* sylvite (KCl): GGA-PBE cell volume per atom 32.6 Å^3/atom [experimental value: volume 31.08 Å³/atom (298 K, diffraction)]
* cubic TaC, P = 16 GPa: LDA cell volume per atom 10.3 Å^3/atom [experimental value: TaC (Fm-3m) at ambient pressure: volume 11.04 Å³/atom (diffraction)]